DFT results

formula  space group  case  theory  volume [Å³/atom]  observed
MgSr2Zn  Fm-3m  -  optB86b-vdW  32.0  -
3C-SiC  F-43m  +1% biaxial strain in the (111) plane  CAM-B3LYP  10.5  unstrained SiC (F-43m): volume 10.35 Å³/atom (diffraction)
Ba3Hf2SnO9  P-3m1  -  r2SCAN meta-GGA  14.4  -
Al$_{2}$NP  R3m, rhombohedral  -  r²SCAN-L  14.9  -